crystal; space group; system; experiment; functional; remark; result
CsLiCdO2; P3m1; -; -; MS-PBEl; -; computed minimum direct band gap 1.561 eV
CaZnGa2; Cmcm; -; -; DFT-PBEsol; -; resistivity ρ at 300 K 25.7 uOhm cm
Zn7Se2Te5; C2/m; -; -; AM05; -; density of states N(E) averaged over approximately E_F ± 0.4 eV 0.192 states/eV per atom
AgLa2Y; P4/mmm; -; -; DFT (r2SCAN); without LO-TO splitting; highest phonon wavenumber at q = 0 (without LO–TO splitting) 135 cm^-1
W2IrRh; I4/mmm; -; -; HSE12s; -; computed energy band gap 0.00 eV
BiPO4; Cmcm; -; BiPO4 (P21/m): volume = 13.44 Å³/atom (diffraction); r2SCAN+D4; -; volume 13.2 A^3/atom
IrRuGe4; P4/mmm; -; -; DFT-PBEsol; -; frequency of the lowest Γ-point optical mode (negative values denote imaginary frequencies) 81.82 cm^-1
GaAlN2; R-3m; +4.5% shear strain between [0001] and [1-100]; -; DFT-PBEsol; -; "strain energy per atom 8.204 meV atom⁻¹; shearing stress (τ) 6.588 GPa"